DFT results

Q: What does r²SCAN give for SnGe in Pmna (+1% uniaxial deformation along [010])?
A: The volume is 28.8 Å³/atom.

Q: What does LC-ωPBE give for Be3Hg2ZnS6 in P3m1?
A: The volume is 18.1 Å³/atom.

Measurements on InCuO2 (R-3m) find a volume of 13.60 Å³/atom (diffraction).
Task: estimate the GGA-PBEsol result for delafossite InCuO2 in R-3m.
Answer: volume 13.7 Å³/atom

Experiment gives Ga2O3 (C2/m) a volume of 10.44 Å³/atom (273 K, diffraction).
Q: What does GFN1-xTB (tight binding) give for Ga2O3 in P6_3/mmc?
A: The volume is 10.9 Å³/atom.